Calculated properties

evGW0@r2SCAN gives ZrPbF₆ in Fm3̄m, No. 225 a calculated smallest direct gap of 9.642 eV.
HSEsol+SOC predicts that Ag₂SiO₃ in P2₁/c, No. 14 has a calculated smallest direct gap of 1.728 eV.
r2SCAN0 predicts that ZrS₂ in R3̄m, No. 166 (+3% biaxial strain in the (0001) plane, other dimensions held) has a calculated smallest direct gap of 3.259 eV.
DFT-PBEsol predicts that Be₂LiKSb₂ in P3̄m1, No. 164 has a calculated smallest direct gap of 1.070 eV.
TASK predicts that SnGe5S2Te4 in Cm (+1% uniaxial strain along [100]) has a calculated smallest direct gap of 0.828 eV.
DFT-PBEsol predicts that BiPbO₂I in I4mm, No. 107 has a calculated smallest direct gap of 2.119 eV.
DD-PBE0 predicts that CaNa₂GeCl₆ in R3, No. 146 (-0.75% biaxial strain in the (0001) plane) has a calculated smallest direct gap of 6.312 eV.
GW (G0W0@r2SCAN) gives Ca₂SiGeO₆ in Pmc2₁, No. 26 a calculated smallest direct gap of 6.645 eV.
HISS predicts that AlGaInSb₃ in Pmm2, No. 25 has a calculated smallest direct gap of 1.185 eV.
Experimentally, In0.75Ga0.25As (alloy, F-43m) has a band gap of 0.57 eV (12 K, band-to-band photoluminescence peak). HISS+SOC gives GaIn₃As₄ in Pmm2, No. 25 a calculated smallest direct gap of 0.687 eV.
hybrid DFT (HSE06) gives normal spinel Zn2SnO4 in Fd-3m (on the lattice of Zn2PbO4) a calculated smallest direct gap of 2.191 eV.
SCAN gives Tl₂GeClBr₃ in Immm, No. 71 a calculated smallest direct gap of 1.308 eV.